compound, symmetry, case, functional, remark, result, measured
neon, Im-3m, "+3% (001) biaxial strain, out-of-plane dimension fixed", LDA, -, calculated smallest valence-to-conduction band gap at the same k-point 11.86 eV, "unstrained Ne (solid, Fm-3m): band gap 21.6 eV"
ordered PbSe0.5Te0.5, P4/mmm, -, MVS, -, calculated smallest valence-to-conduction band gap at the same k-point 0.495 eV, "PbSe0.5Te0.5 (alloy, Fm-3m): band gap 0.3 eV (300 K, optical gap)"
Al6P4SbAs, C222, -, GW (G₀W₀@r2SCAN), -, calculated smallest valence-to-conduction band gap at the same k-point 1.953 eV, -
Rb4CuAu3O8, Cm, at 1 GPa, HSE, doubtful: two programs disagree under PBEsol, calculated smallest valence-to-conduction band gap at the same k-point 2.463 eV, -
InGa2TeSe2, P3m1, at 1.5 GPa, HSE06+D3, -, calculated smallest valence-to-conduction band gap at the same k-point 0.909 eV, -
C20H14N4, P-1, at a pressure of 1.5 GPa, r2SCAN+D3(BJ), -, calculated smallest valence-to-conduction band gap at the same k-point 2.101 eV, -
Hg2GeS4, I-42m, -, SCAN0, -, calculated smallest valence-to-conduction band gap at the same k-point 2.825 eV; optical transition energy (median) 6.955 eV, -
Cd5ZnSSe5, P3m1, -1% biaxial strain in the (0001) plane, PBE0-1/3, -, calculated smallest valence-to-conduction band gap at the same k-point 2.772 eV, -
HfZr7N8O4, Imm2, -, PBEsol+U, -, calculated smallest valence-to-conduction band gap at the same k-point 1.499 eV, -
carbon ditelluride, Pnma, -, MGGAC, -, calculated smallest valence-to-conduction band gap at the same k-point 1.572 eV, -
sinoite (disilicon dinitride oxide), -, -, HSE, -, calculated smallest valence-to-conduction band gap at the same k-point 6.618 eV; directionally averaged hole effective mass (harmonic mean) 2.106 m_0, -
Ag3AuHg2O8, P-1, -2% axial strain in the [100] direction, BEEF-vdW, -, calculated smallest valence-to-conduction band gap at the same k-point 0.865 eV, -
GaIn3AlN5, R3m, -1.5% axial strain in the [11-20] direction, GGA-PBEsol, doubtful: the gap is so narrow that the bands may be crossed or inverted, calculated smallest valence-to-conduction band gap at the same k-point 0.036 eV, -
TlH2N, P2_1/m, +0.5% (001) biaxial strain, r2SCAN-L, -, calculated smallest valence-to-conduction band gap at the same k-point 1.242 eV, -
Al2Ge2O7, C2/m, at 9 GPa, evGW0@r2SCAN, -, calculated smallest valence-to-conduction band gap at the same k-point 7.419 eV, -
BGO, I4/mmm, +4.5% axial strain in the [110] direction, HSE06+D3(BJ), -, calculated smallest valence-to-conduction band gap at the same k-point 2.987 eV; optical transition energy (median) 7.838 eV, "unstrained Bi4Ge3O12 (eulytite, I-43d): band gap 4.1 eV (298 K, approximate value)"
defect chalcopyrite HgIn2Te4, I-4, -, PBEsol+D3, -, calculated smallest valence-to-conduction band gap at the same k-point 0.507 eV, band gap 0.86 eV
Tl2Ga2Se3S, Fmm2, -, r²SCAN, -, calculated smallest valence-to-conduction band gap at the same k-point 0.864 eV, -
ordered Sr0.5Ca0.5F2, Cmcm, -, HSE, -, calculated smallest valence-to-conduction band gap at the same k-point 7.448 eV, -
wurtz-stannite MgCu2SiS4, -, -1% (001) biaxial strain, r2SCAN0, -, calculated smallest valence-to-conduction band gap at the same k-point 4.132 eV, "unstrained MgCu2SiS4 (orthorhombic, Pmn21): band gap 3.2 eV"
SrCa2MoN4, Pmn2_1, at a pressure of 8 GPa, DD-r2SCANH, -, calculated smallest valence-to-conduction band gap at the same k-point 4.171 eV, -
KRhSe2, R-3m, -1% axial strain in the [0001] direction, r²SCAN, -, calculated smallest valence-to-conduction band gap at the same k-point 1.224 eV, -
Ag2SnWO6, R3, -, M06-HF, -, calculated smallest valence-to-conduction band gap at the same k-point 10.03 eV, -
C14H14Cl2HgN2O, P-1, at a pressure of 3 GPa, DD-r2SCANH, -, calculated smallest valence-to-conduction band gap at the same k-point 4.034 eV, -